Simulation summary

compound  symmetry  system  measured  functional  remark  computed energy band gap [eV]
NaLiS  P4/nmm  -  -  HSE06 hybrid DFT  -  4.21
BeB2O4  I-4  -  -  DD-r2SCANH  -  10.93
Al1 Li2 Ni1 O4  P2/c  -  -  r2SCAN+U  -  1.09
Fe1 Ge1 Mn6 Pt1  Pm  -  -  r2SCAN meta-GGA  -  0.00
BaTb2O4  Pnma  -  -  HSE06 hybrid DFT  4f levels left out  4.72
BaWON2  Pc  -  -  HSE06 hybrid DFT  -  1.90
Cu1 Hf1 K1 Te3  Cmcm  -  -  DFT (PBE)  -  0.00
T′-phase La<sub>2</sub>CuO<sub>4</sub>  -  -  -  r2SCAN+rVV10  -  0.23
Cs3 F6 Fe1  Fm-3m  -  -  r2SCAN+U  -  4.01
chalcopyrite InGaAs<sub>2</sub>  -  -  Ga0.5In0.5As (alloy, F-43m): band gap 0.75 eV  G0W0 with spin-orbit coupling  -  0.76
Bi1 O6 Rb2 Ta1  Fm-3m  -  -  DD-r2SCANH with spin-orbit coupling  -  2.41
Cd1 Hf2 O6 Sr1  Pmn2<sub>1</sub>  -  -  HSE06 hybrid DFT  -  4.65
LiLuO2  I41/amd  -  -  HSEsol  -  5.83
Al3 B2 O20 P5  I-4  -  -  DD-r2SCANH  -  10.99
Mg1 O4 P1 Rb1  R-3  -  -  r2SCAN+rVV10  -  5.11
B2 O3  R3  -  B2 O3 (amorphous): optical gap 7.2 eV (UV absorption edge)  DD-r2SCANH  -  12.16
Pt4Se3Br2  I-4m2  -  -  HSE06 hybrid DFT  -  1.38
B2 K3 O6 Y1  Pnnm  -  -  HSE06 hybrid DFT  -  4.87
As1 Cl1 O4 Th1  C2/m  -  -  DD-r2SCANH with spin-orbit coupling  -  7.18
Ba2AgAlS4  P-1  -  -  HSE06 hybrid DFT  -  3.49
La2 O2 Pt1  P-3m1  -  -  DD-r2SCANH with spin-orbit coupling  -  2.08
S2 Sb2 Se1  P2<sub>1</sub>  -  S2 Sb2 Se1 (alloy, Pnma): band gap 1.42 eV (film, optical transmission)  r2SCAN+rVV10  -  1.43
Al3 Li4 Os4 Ta5  P-43m  -  -  DFT (PBE)  -  0.00
Ba1 O2 Te1  C2/m  -  -  HSEsol  -  1.57
Na2 O3 Si1  Cmc2<sub>1</sub>  NM calculation  -  r2SCAN meta-GGA  -  4.64
N2 Na1 Pa1  I4<sub>1</sub>/amd  NM calculation  -  r2SCAN meta-GGA  -  2.19
C2 N1 Nb4  P2/c  -  -  r2SCAN meta-GGA  -  0.00
Br1 Cd4 Rb1 S4  P3m1  -  -  HSE06 hybrid DFT  -  2.37
Br6 Ti1 V1  P1  -  -  r2SCAN+U+rVV10  -  0.75
Br5 Cs2 Pd1  I4/mmm  -  -  HSEsol  -  0.82
H2 O12 S3 Sr2  C2/c  start: r²SCAN  -  GW (G0W0 from r2SCAN)  -  9.48
Be1 F3 Li1  C2/c  -  -  r2SCAN0  -  12.02